| compound | space group | case | lab value | functional | average volume per atom [Å³/atom] |
|---|---|---|---|---|---|
| HfTaN2 | P-6m2, #187 | P = 2 GPa | - | rSCAN | 10.9 |
| inverse perovskite Ca3SnO | - | - | volume = 22.59 Å³/atom (diffraction) | LDA | 21.2 |
| PtNiGeSi | Pmn2_1, #31 | +2% [010] uniaxial strain | - | SevenNet-0 (machine-learned potential) | 14.5 |
| manganese monotelluride (MnTe) | Cmc2_1, #36 | - | MnTe (P63/mmc): volume = 25.08 Å³/atom (diffraction) | PBEsol | 29.0 |